Al5As2PSb2 [C2] by MACE-MPA-0 (machine-learned potential) => volume 25 Å³/atom
zinc-blende InSb [F-43m] by PET-MAD-S 1.6+D3(BJ) (machine-learned potential) => volume 34 Å³/atom; vs measured: volume = 34.12 Å³/atom (diffraction)
La3Pt2 [R-3] by SevenNet-l3i5 (machine-learned potential) => volume 28 Å³/atom
Cd3SeS2 [Imm2] by PET-OMat-S (machine-learned potential) => volume 27 Å³/atom